Calculated properties

yttrium ruthenium germanide YRu2Ge2 (I4/mmm, no. 139) by r2SCAN -> atomic volume 17.6 Å^3/atom; vs experimental value: volume 17.56 Å³/atom (diffraction)
NiAuSn6Bi2 intermetallic (C2, no. 5) by PBEsol -> atomic volume 24.6 Å^3/atom
simple cubic Sb by PBE+D3 -> atomic volume 30.1 Å^3/atom; vs experimental value: volume 31.55 Å³/atom (diffraction)
GeSiO4 (Ima2, no. 46), under 1.5 GPa pressure by PET-OMat-S (machine-learned potential) -> atomic volume 16.8 Å^3/atom
FeB4 (Pnnm), at 10 GPa by PET-OMAD-S (machine-learned potential) -> atomic volume 6.8 Å^3/atom; vs experimental value: FeB4 (Pnnm) at ambient pressure: volume 7.28 Å³/atom (diffraction)
ZrO2 (Pca21) by SevenNet-0 (machine-learned potential) -> atomic volume 11.8 Å^3/atom; vs experimental value: volume 11.28 Å³/atom (diffraction)
CoCu intermetallic (P-6m2, no. 187), biaxially strained by -0.8% in the (10-10) plane by CHGNet 0.3.0 (machine-learned potential) -> atomic volume 11.3 Å^3/atom
Cd3Mg2S4Se (R3m, no. 160) by PBE -> atomic volume 25.6 Å^3/atom
Na3Cl2Br (P-6m2, no. 187) by PBE -> atomic volume 24.7 Å^3/atom
zinc oxide ZnO (P63/mmc, no. 194) by PET-MAD-S 1.6+D3(BJ) (machine-learned potential) -> atomic volume 13.3 Å^3/atom; vs experimental value: ZnO (P63mc): volume 11.90 Å³/atom (293 K, diffraction)
wurtzite BeTe (P63mc, no. 186), uniaxially strained by +0.75% along [11-20] by SCAN -> atomic volume 22.6 Å^3/atom
CdSiNCl (P3m1, no. 156) by LDA -> atomic volume 17.0 Å^3/atom
TaNbW2 (P2/m), +2% biaxial strain in the (001) plane by PBEsol -> atomic volume 16.8 Å^3/atom
HfNbTi2Si4 (Pmm2), at 3 GPa by PET-MAD-S 1.6 (machine-learned potential) -> atomic volume 15.4 Å^3/atom
W3TaS2Se6 (P3m1, no. 156) by GFN1-xTB (tight binding) -> atomic volume 18.2 Å^3/atom
Sc2CuGeN4 (P-6m2, no. 187) by PBEsol -> atomic volume 12.0 Å^3/atom
rubidium zinc arsenide RbZn4As3 (P4/mmm, no. 123) by rev-vdW-DF2 -> atomic volume 22.9 Å^3/atom; vs experimental value: volume 22.52 Å³/atom (200 K, diffraction)
Ti2CdPb intermetallic (Pmmm, no. 47), biaxially strained by +1.5% in the (001) plane by r2SCAN+rVV10 -> atomic volume 19.6 Å^3/atom
MoPtNi intermetallic (Imm2, no. 44) by SevenNet-0 (machine-learned potential) -> atomic volume 13.9 Å^3/atom
Zr2CN (P4/mmm, no. 123) by AM05 -> atomic volume 12.3 Å^3/atom
TiCo2Al intermetallic (P4/mmm, no. 123), biaxially strained by +1% in the (001) plane by PBE -> atomic volume 12.6 Å^3/atom
Ti3Co5 intermetallic (Im-3m, no. 229) by PBEsol -> atomic volume 11.8 Å^3/atom
Sn2GeSe3 (P-3m1, no. 164) by r2SCAN -> atomic volume 25.4 Å^3/atom
Si2GeO6 (C222, no. 21), under 20 GPa pressure by rigid-ion Morse (force field) -> atomic volume 9.9 Å^3/atom
tin carbide SnC (P63mc, no. 186) by PBE -> atomic volume 16.4 Å^3/atom
CuSnO2 (Imma) by PBE+D3(BJ) (remark: not the ground state) -> atomic volume 16.7 Å^3/atom
cubic SrF2 (Fm-3m) by PET-OMAD-S (machine-learned potential) -> atomic volume 15.9 Å^3/atom; vs experimental value: volume 16.26 Å³/atom (diffraction)
TiW4 (C2/m) by PET-MAD-S 1.6 (machine-learned potential) -> atomic volume 16.0 Å^3/atom
Sr2NCl (R-3m) by PBEsol -> atomic volume 22.5 Å^3/atom; vs experimental value: volume 22.81 Å³/atom (diffraction)
AlCo2Ni intermetallic (P21/m, no. 11) by PBEsol -> atomic volume 11.1 Å^3/atom
Pt2CuAl6 intermetallic (P-3m1, no. 164) by r2SCAN -> atomic volume 16.7 Å^3/atom
Cd4SbB3O10 (Cm), -1% biaxial strain in the (010) plane by PBE -> atomic volume 12.6 Å^3/atom